First-principles data

Formula  Symmetry  Functional  Calculated largest Eg near the Fermi energy [eV]  Calculated gap between the highest occupied and lowest unoccupied levels [eV]  experiment
Ruddlesden-Popper Ba2PbO4  I4/mmm  r2SCAN meta-GGA  1.798  1.798  band gap 1.7 eV (tetragonal, powder)
diamond cubic silicon  Fd-3m  GGA-PBEsol  0.461  0.461  band gap 1.11 eV (cubic)